First-principles data

Formula & Space group & System & Method & Result & experiment \\
\hline
MgZn2O3 & P3m1, trigonal & yttrium on the magnesium site, +0.75% (0001) biaxial strain ({111} of the parent cubic lattice), 1 out of 4 replaced & PBE & lattice parameter a 3.295 Å; c-axis length 8.131 Å; average of the 4 shortest interatomic distances from the doping site 2.132 Å; volume change per atom 2.505 % & - \\
Al4As3Sb & Cm, monoclinic & gallium on the aluminum site (site 4 of 4), at a (10-10) biaxial strain of +1.2% (ordered structure's axes), site fraction 1/16 & PBEsol & lattice parameter a 7.053 Å; lattice parameter b 4.149 Å; c-axis length 13.78 Å; average of the 4 shortest interatomic distances from the doping site 2.546 Å; volume change per atom -0.023 % & - \\
Al & Fm-3m, cubic & - & PW91 & mean atomic volume 16.6 A^3/atom & volume = 16.60 Å³/atom (diffraction) \\
Ni2AuAg & C2/m, monoclinic & - & PBE & calculated energy gap 0.00 eV & - \\
Ni2GeSi (001) surface & P21/m, monoclinic & 11.3 Å thick film & PBEsol & near-Fermi-level density of states (DOS, window half-width ≈ 0.2 eV) 0.438 states/eV per atom & - \\
TiVGe4 (110) surface & F222, orthorhombic & 8.6 Å thick film & PBEsol & near-Fermi-level density of states (DOS, window half-width ≈ 0.2 eV) 0.633 states/eV per atom; spin polarisation in the vicinity of the Fermi level 10.64 %; largest atomic spin magnetic moment 1.451 Bohr magnetons & - \\
alpha-GeS & - & isolated sheet, thickness of 3 layers & HSE06@PBE & calculated energy gap 1.96 eV & GeS (Pnma): band gap = 1.6 eV (nanostructure, 60 layers, absorption edge) \\
TiBi2AlO6 (11-20) surface & R-3, rhombohedral & 8.3 Å thick film & PBEsol & near-Fermi-level density of states (DOS, window half-width ≈ 0.2 eV) 0.161 states/eV per atom & - \\
body-centered cubic W (110) surface & - & 11.2 Å thick film & r2SCAN & work function Φ 4.83 eV & work function = 5.44 eV (single crystal, (110) face, recommended from several methods) \\
TaNbN2 & Imm2 & - & optB88-vdW & calculated Eg^dir 0.655 eV & - \\
MgZn3S4 (11-20) surface & P3m1, trigonal & 9.6 Å thick film & HSE06@PBE & electron affinity (EA) 3.03 eV & - \\
SrCu2S2 (100) surface & I4/mmm, tetragonal & 11.2 Å thick film & LDA & surface energy σ 1.26 J/m2 & - \\
TaPO5 & C2/c, monoclinic & - & r2SCAN & mean atomic volume 12.7 A^3/atom & TaPO5 (P21/c): volume = 14.08 Å³/atom (diffraction) \\
K3ClI2 & C2/m & neutral Cl vacancy, under +2.4% of biaxial strain in the (11-20) plane (on the ordered crystal's own axes), 24-atom cell & PBEsol & net spin magnetic moment per cell 1 Bohr magnetons; largest atomic spin magnetic moment 0.016 Bohr magnetons & - \\
vacancy-ordered double perovskite Cs2SnBr6 (111) surface & - & 12.5 Å thick film & PBE+D3 & calculated Eg^dir 1.623 eV & - \\
LiOH & P4/nmm, tetragonal & isolated sheet, thickness of 5 layers & PBE & VBM depth below vacuum 4.85 eV & - \\